First-principles data

At the r2SCAN meta-GGA level, AgZnScSe3 [Cm] shows an electron effective mass m* of 0.33 m_0.
According to PBEsol+D3(BJ), rock-salt cadmium sulfide (-0.5% uniaxial strain along [111]) has an E_strain of 0.172 meV atom⁻¹ and a stress along the uniaxial loading direction (positive for tension) of -0.459 GPa.
According to PET-OMat-S (machine-learned potential), MnFeAgAl3 [I4/mmm, #139] has a compression modulus of 116 GPa.
According to r2SCAN meta-GGA, nickel orthosilicate spinel (+1.5% biaxial strain in the (111) plane) (remark: without LO-TO splitting) has a maximum zone-center phonon frequency (no LO-TO splitting) of 821 cm^-1. As measured, unstrained Ni2SiO4 (spinel, Fd-3m) has a highest zone-centre phonon of 849 cm⁻¹ (Raman).
At the DFT (PBEsol) level, RbNaS [P4/nmm, #129] (+0.5% uniaxial strain along [001]) shows a volume per atom of 27.2 A^3/atom. Measurements on unstrained RbNaS (P4/nmm) find a volume of 27.78 Å³/atom (diffraction).
At the r2SCAN+D3(BJ) level, RbLiTeI6 [P312] (remark: without LO-TO splitting) shows a maximum zone-center phonon frequency (no LO-TO splitting) of 227 cm^-1.
At the HSE06 hybrid DFT level, Sr2SeF2 [I4/mmm, #139] shows a calculated direct band gap of 4.202 eV.
According to r2SCAN meta-GGA, L10 PtPd [P4/mmm, #123] has a phonon-limited basal-plane resistivity at 300 K of 9.429 uOhm cm, a phonon contribution to the c-axis resistivity at 300 K of 9.842 uOhm cm, a dimensionless electron–phonon coupling λel-ph of 0.485 and an electronic MFP λe (T = 300 K) of 6.529 nm.
According to PET-OMat-S (machine-learned potential), SrCu2Al [P63/mmc, #194] has a formation energy from the elements of -0.24 eV per atom.
According to LDA (VWN), Co2HfSi2 [I4/mmm, #139] has a density of states within about 0.2 eV of the Fermi energy of 0.524 states/eV per atom.
At the DFT (PBEsol) level, LiCuGa2Se4 [I-4] (+1.5% uniaxial strain along [110], other dimensions held) (remark: without LO-TO splitting) shows a maximum zone-center phonon frequency (no LO-TO splitting) of 359 cm^-1.
According to OFR2, ordered PtSe0.5S0.5 [Fmmm, #69] (-2.25% uniaxial strain along [100]) has an E_strain of 4.325 meV atom⁻¹ and a stress along the uniaxial loading direction (positive for tension) of -2.964 GPa.
According to PET-MAD-S 1.6 (machine-learned potential), ordered In0.4Ga0.6P0.4As0.6 [Imm2, #44] (+1% biaxial strain in the (001) plane) (remark: without LO-TO splitting) has a maximum zone-center phonon frequency (no LO-TO splitting) of 341 cm^-1.
According to vdW-DF-cx, BaHN [Pnma, #62] has a formation energy from the elements of -0.89 eV per atom. In experiments on BaHN (Fm-3m), the formation enthalpy is -225 kJ/mol (298 K).
According to r2SCAN meta-GGA, MgYGaGe2 [P3m1, #156] (remark: doubtful) has a room-temperature resistivity of 64.3 uOhm cm.
According to DFT-LDA, Ga3Al2P4Bi [R3m, #160] has a calculated bandgap of 0.00 eV.
According to r2SCAN meta-GGA, CuBr3 [R-3m, #166] (remark: without LO-TO splitting) has a maximum zone-center phonon frequency (no LO-TO splitting) of 176 cm^-1.
At the DFT-LDA level, PbGe5Si2 [P3m1] (remark: doubtful: it includes the strain energy of another functional's geometry) shows a formation energy from the elements of 0.14 eV per atom.
According to DFT (PBEsol), V4CrFe [P4/mmm, #123] (+2% biaxial strain in the (001) plane) has a min. optical phonon freq. at Γ (imag. as negative) of 105.7 cm^-1.
According to PBEsol+SOC, FeNi2Ge [Fm-3m, #225] has a magnetic moment per atom of 0.79 μ_B/atom.
At the PET-OMat-S (machine-learned potential) level, L12 MnPt3 (+0.8% biaxial strain in the (110) plane) shows a min. optical phonon freq. at Γ (imag. as negative) of 108.7 cm^-1.
At the HSE06 hybrid DFT level, InAlB2Sb3P [Pmm2, #25] shows a formation energy from the elements of 0.21 eV per atom.
According to r2SCAN meta-GGA, W3NbSi8 [P4/mmm, #123] has a formation energy from the elements of -0.34 eV per atom.
According to DFT (PBEsol), V3B4 [Immm, #71] has a volume per atom of 8.3 A^3/atom. Experimentally, it has a volume of 8.62 Å³/atom (295 K, diffraction).